According to r2SCAN+rVV10, MoNiP₂ in #164 has a calculated density of 6.77 g/cm3, a cohesive energy of the solid of 5.10 eV per atom and a density of states at the Fermi level of 0.244 per eV per atom.
At the r2SCAN+rVV10 level, CaAuSb in P63/mmc shows a cell volume per atom of 25.1 A^3/atom. In the lab, it shows a volume of 23.85 Å³/atom (diffraction).
According to r2SCAN, PtO in Pnma has a computed VBM–CBM gap of 0.54 eV. As measured, PtO (phase not stated) has a band gap of 1.3 eV (anodic passive film on the metal).
At the r2SCAN+rVV10 level, Ag3InGeO5 in P21/m shows a computed VBM–CBM gap of 0.60 eV.
At the r2SCAN+U level, LiCuO₂ in #227 shows a net magnetization of 0.50 μB/atom.
At the r2SCAN+rVV10 level, MgSiO₂(CO₃) in #1 shows a formation energy per atom of -2.38 eV per atom.
According to r2SCAN, SrMg3In in C2/m has a cell volume per atom of 28.2 A^3/atom.
At the r2SCAN level, LiAgF₄ in #57 shows an energy cost of F₂ loss of 2.03 eV per molecule and a first-stage gravimetric F₂ release capacity of 10 %.
According to r2SCAN, Sr₂MoO₅ in #33 has a computed min. direct gap of 3.20 eV.
According to r2SCAN+rVV10, the (001) surface of MgCN2 in Cmcm has a VBM depth below vacuum of 3.25 eV.
At the r2SCAN+DMFT at 600 K with a fixed double counting level, K4Ti5(CN2)10 in C2/m (double counting: fixed, bands: r2scan, kelvin: 600) shows a relative DMFT spectral weight of the magnetic ions at the poorer gap edge (taken as 0 for no gap or a gap set by a wide band) of 0.00 %.
At the r2SCAN level, a (110)-oriented Mo₃B₄O₁₅ surface in #6 shows a surface energy of 0.36 J/m².
According to r2SCAN+rVV10, Sn₂VO₃(BO₃) in #2 (remark: the magnetic order is undecided) has a net magnetization of 0.20 μB/atom.
According to r2SCAN+U fit to orders, Cu3GeSi2O9 in Pmma (transition: Néel) has a mean-field Néel temperature T_N from energy mapping of 47 K, a paramagnetic Curie temperature θ_p by total-energy mapping of magnetic orders of -28 K, a magnon bandwidth from energy mapping of 27 meV and a magnon speed from a fit to the energies of magnetic configurations of 6.0 km/s.
At the r2SCAN level, the (110) surface of MgVSiO4 in P4122 shows a surface energy of 1.55 J/m².
At the G₀W₀@HSE06 with spin-orbit coupling level, rhombohedral antimony in #166 shows an E_inv (G0W0, negative for inverted bands) of -1.60 eV, a class margin from G₀W₀ quasiparticle energies of 0.38 eV and a lasting inversion energy E_inv at the G_0W_0 level of 0.00 eV.
At the r2SCAN+U level, Cu₅Cr₂TiO₈ in #12 shows a compression modulus of 139 GPa.
At the HSE06 level, BaCaGe in Pnma shows a computed min. direct gap of 0.66 eV and a computed SOC-corrected band gap of 0.66 eV.
According to r2SCAN, LiAgSn₂F₁₀·2H₂O in #1 has a formation energy per atom of -2.12 eV per atom.
According to r2SCAN+U, CoGaNbO₆ in #5 (remark: the magnetic order is undecided) has a maximum local moment m_max of 0.88 μ_B, a μ_0M_s of 0.11 T and a FM stabilisation energy against the most favourable competing order of 0.0 meV per magnetic atom.
According to r2SCAN, CuZr₂O₅ in #2 has a maximum local moment m_max of 0.61 μ_B, a μ_0M_s of 0.00 T and a FM stabilisation energy against the most favourable competing order of -59.8 meV per magnetic atom.
According to HSE06, GeReO4 in P21/c has a maximum local moment m_max of 1.42 μ_B, a μ_0M_s of 0.00 T and a FM stabilisation energy against the most favourable competing order of -149 meV per magnetic atom.
At the diffusion Monte Carlo on cohesion (with LDA's fixed nodes) level, LiZnScN2 in P3m1 shows an atomisation energy per atom calculated with diffusion QMC of 4.24 eV per atom.
According to r2SCAN+rVV10, ScIn₃Se₆ in #156 has a formation energy per atom of -0.97 eV per atom.